{"formula": "thiospinel copper thiochromite", "xc": "DFT-LDA", "density of states N(E) averaged over approximately E_F ± 0.4 eV [states/eV per atom]": 0.457, "spin polarization near the Fermi level [%]": 71.59, "largest single-site spin moment (m_max) [μB]": 2.406}
{"formula": "GaAlBi2", "sg": "P3m1", "xc": "DFT (PBEsol)", "lowest zone-center optical phonon frequency (negative if imaginary) [cm^-1]": 25.93}
{"formula": "AlBP2", "case": "ultrathin sheet", "xc": "PET-OMAD-S+D3(BJ) (machine-learned potential)", "average in-plane Young's modulus Y_2D [N/m]": 79.79}
{"formula": "MgZn2O3", "sg": "Cm", "xc": "HSE06@PBE", "calculated maximum bandgap in the neighbourhood of the Fermi energy [eV]": 3.393, "calculated gap between the highest occupied and lowest unoccupied levels [eV]": 3.393, "experiment": "MgZn2O3 (alloy, P63mc): band gap 3.99 eV (film, optical transmission)"}
{"formula": "Ta3GeSi5", "sg": "C2", "case": "(001) surface, 13.3 Å film", "xc": "DFT (PBE)", "average nearest-neighbor distance [angstrom]": 2.573, "z_max − z_min of the slab's atomic positions [angstrom]": 11.47, "shortest interatomic distance [angstrom]": 2.550}
{"formula": "SrMg2Bi2", "sg": "P-3m1", "case": "neutral Mg vacancy, 30-atom cell, from the pure elements", "xc": "MACE-MPA-0+D3(BJ) (machine-learned potential)", "defect formation enthalpy ΔH_f [eV]": 1.7}
{"formula": "PtCoO2 delafossite", "case": "(11-20) surface plane, 5.6-Å-thick slab", "xc": "PET-OMat-S (machine-learned potential)", "γ_surf [J m⁻²]": 1.4}
{"formula": "AgPS3", "sg": "C2/m", "case": "(110) surface plane, 17.0-Å-thick slab", "xc": "DFT (PBE)", "γ_surf [J m⁻²]": 0.0}
{"formula": "HfSnS2Se2", "sg": "Pm", "case": "ultrathin sheet, 2-layer", "xc": "PBE+D3(BJ)", "cleaving energy [J m⁻²]": 0.4}
{"formula": "cubic spinel zinc gallium oxide", "case": "neutral zinc vacancy, 28 atoms per supercell", "xc": "r2SCAN meta-GGA", "net spin magnetic moment per cell [μB]": 2, "largest single-site spin moment (m_max) [μB]": 0.443}
{"formula": "CoBi", "sg": "P63/mmc", "xc": "DFT (PBEsol)", "density of states N(E) averaged over approximately E_F ± 0.4 eV [states/eV per atom]": 0.965}
{"formula": "diarsenic triselenide", "case": "ultrathin sheet", "xc": "PW91", "calculated maximum bandgap in the neighbourhood of the Fermi energy [eV]": 0.784, "calculated gap between the highest occupied and lowest unoccupied levels [eV]": 0.784}
{"formula": "NbCrGe", "sg": "P-62m", "case": "(10-10) surface plane, 17.4-Å-thick slab", "xc": "DFT (PBEsol)", "remark": "doubtful", "work function φ [eV]": 4.4}
{"formula": "SiGeN2O", "sg": "Cc", "xc": "SevenNet-0+D3(BJ) (machine-learned potential)", "E_form [eV atom⁻¹]": -1.2}
{"formula": "TiMoN2", "sg": "P-6m2", "case": "(11-20) surface plane, 7.1-Å-thick slab", "xc": "DFT (PBEsol)", "work function φ [eV]": 4.1}
{"formula": "Hf3TaC4", "sg": "P-43m", "xc": "MS2", "remark": "doubtful: it includes the strain energy of another functional's geometry", "E_form [eV atom⁻¹]": -0.3}
{"formula": "scandium orthoaluminate", "sg": "R3c", "case": "(11-20) surface plane, 5.1-Å-thick slab", "xc": "DFT (PBEsol)", "CBM depth below vacuum [eV]": 2.6}
{"formula": "chalcopyrite copper aluminium ditelluride", "case": "(110) surface plane, 4.2-Å-thick slab", "xc": "WC", "CBM depth below vacuum [eV]": 3.4}
{"formula": "InAl2P2As", "sg": "P3m1", "case": "neutral O interstitial, 24-atom cell", "xc": "r2SCANh", "calculated maximum bandgap in the neighbourhood of the Fermi energy [eV]": 1.979, "calculated gap between the highest occupied and lowest unoccupied levels [eV]": 1.979}
{"formula": "luzonite-type In0.25Ga0.75N", "xc": "DFT (PBE)", "E_form [eV atom⁻¹]": -0.3}
{"formula": "Sc9Al6C2N13", "sg": "Cm", "case": "close pair", "xc": "MACE-MPA-0 (machine-learned potential)", "E_int of the pair (< 0 for attraction) [eV]": 0.034}
{"formula": "gold", "case": "(111)-oriented film, roughly 12 Å in thickness, outermost Au sites occupied by Ni", "xc": "DFT (PBEsol)", "density of states N(E) averaged over approximately E_F ± 0.2 eV [states/eV per atom]": 1.478, "spin polarization near the Fermi level [%]": -76.41, "largest single-site spin moment (m_max) [μB]": 0.664}
{"formula": "Al2Cd", "sg": "I4/mmm", "case": "(100) surface plane, 10.6-Å-thick slab", "xc": "PET-OMAD-S (machine-learned potential)", "γ_surf [J m⁻²]": 0.8}
{"formula": "stannic sulfide", "sg": "Fd-3m", "case": "aluminum dopant on a tin site, x_Al = 25%", "xc": "DFT (PBEsol)", "a [angstrom]": 10.16, "average nearest-neighbor distance at the 6-coordinate dopant site [angstrom]": 2.423, "relative variation of the volume per atom [%]": -5.609}